First-principles data

At the DFT-PBEsol level, BaNi2Al2 (C2/m, no. 12) shows an electronic density of states near the Fermi level (within about 0.2 eV) of 0.601 states/eV per atom, a ħω_p (directional average) of 3.838 eV and an orientation-averaged ρλ product of 15.62 10⁻¹⁶ Ω m². According to DFT-HSE06, TaRu3Al2 (P4/mmm, no. 123) has an electronic density of states near the Fermi level (within about 0.2 eV) of 0.228 states/eV per atom, a shear modulus (VRH average) of 135.0 GPa, a modulus of elasticity (Hill average) of 341.4 GPa, a C11 of 467.6 GPa, a C12 of 130.0 GPa and a C13 of 135.2 GPa. At the DFT-PBEsol level, Mo2RhNi (Pmmm, no. 47) shows an electronic density of states near the Fermi level (within about 0.2 eV) of 0.787 states/eV per atom, a Fermi-surface average of vF of 3.665 10⁵ m/s, a shear modulus (VRH average) of 129.6 GPa, a modulus of elasticity (Hill average) of 336.8 GPa, a ν (Hill average) of 0.299 and a longitudinal sound velocity vl (polycrystalline) of 6.459 km/s. According to rev-vdW-DF2, ScRuPtSn (I-4m2, no. 119) has an electronic density of states near the Fermi level (within about 0.2 eV) of 0.281 states/eV per atom and a Fermi-surface average of vF of 7.119 10⁵ m/s. At the PBEsol+SOC level, MgZr3 (Pm-3m, no. 221) shows an electronic density of states near the Fermi level (within about 0.2 eV) of 1.044 states/eV per atom. At the DFT-PBEsol level, V4Rh (C2/m, no. 12) shows an electronic density of states near the Fermi level (within about 0.2 eV) of 0.842 states/eV per atom, a shear modulus (VRH average) of 87.14 GPa, a modulus of elasticity (Hill average) of 231.6 GPa, a ν (Hill average) of 0.329, a longitudinal sound velocity vl (polycrystalline) of 6.599 km/s and an aggregate shear-wave velocity VS of 3.330 km/s. Experimentally, CoFe0.5Al0.5 (Pm-3m) has an ordered moment of 2.68 μB (film, 10 nm, for Fe, 300 K, XMCD sum rules). At the DFT-HSE06 level, full-Heusler Co2FeAl (-1.2% uniaxial strain parallel to [001]) shows an electronic density of states near the Fermi level (within about 0.2 eV) of 0.341 states/eV per atom, a spin polarization ratio near the Fermi energy of -17.39 %, a maximum site-projected spin moment of 3.169 μ_B, an energy difference ΔE with respect to the unstrained lattice of 0.725 meV/atom and a uniaxial tensile stress (negative in compression) of -2.393 GPa. According to DFT-HSE06, Rh (R-3m) has an electronic density of states near the Fermi level (within about 0.2 eV) of 0.967 states/eV per atom and a Fermi-surface average of vF of 5.659 10⁵ m/s. According to r2SCAN+SOC, Ta2WIr (Fm-3m, no. 225) has an electronic density of states near the Fermi level (within about 0.2 eV) of 0.618 states/eV per atom. At the vdW-DF-C09 level, MoTaSe4 (P-6m2, no. 187) shows an electronic density of states near the Fermi level (within about 0.2 eV) of 0.450 states/eV per atom. At the MS-B86bl level, Sr2MgAu (R3m, no. 160) shows an electronic density of states near the Fermi level (within about 0.2 eV) of 0.729 states/eV per atom and a Fermi-surface average of vF of 4.814 10⁵ m/s. At the DFT-PBEsol level, Ta4Au (Fmmm, no. 69) (-1% (010) biaxial strain) shows an electronic density of states near the Fermi level (within about 0.2 eV) of 0.900 states/eV per atom, an energy difference ΔE with respect to the unstrained lattice of 2.113 meV/atom and an average in-plane normal stress (+ tensile, − compressive) of -2.649 GPa. At the HLE17 level, Fe2PtPd (P4/mmm, no. 123) (+2.4% (001) biaxial strain) shows an electronic density of states near the Fermi level (within about 0.2 eV) of 0.864 states/eV per atom, a Fermi-surface average of vF of 3.558 10⁵ m/s, a spin polarization ratio near the Fermi energy of -77.03 % and a maximum site-projected spin moment of 3.183 μ_B. In the lab, YMn2Ge2 (I4/mmm) shows an ordered moment of 2.23 μB (for Mn, 2 K, neutron powder diffraction). At the r2SCAN+SOC level, YMn2Ge2 (I4/mmm, no. 139) shows an electronic density of states near the Fermi level (within about 0.2 eV) of 0.523 states/eV per atom, a maximum site-projected spin moment of 3.742 μ_B and a largest absolute orbital contribution to an atom's magnetic moment of 0.008 μ_B. At the DFT (LDA) level, Al2B3As3Sb2 (Imm2, no. 44) (under 16 GPa) shows an electronic density of states near the Fermi level (within about 0.2 eV) of 0.205 states/eV per atom. At the DFT-HSE06 level, FeRh3Al2 (P4/mmm, no. 123) (+1.5% uniaxial strain parallel to [100]) shows an electronic density of states near the Fermi level (within about 0.2 eV) of 0.199 states/eV per atom, a spin polarization ratio near the Fermi energy of -18.16 %, a maximum site-projected spin moment of 3.672 μ_B, an energy difference ΔE with respect to the unstrained lattice of -1.690 meV/atom and a uniaxial tensile stress (negative in compression) of 2.717 GPa.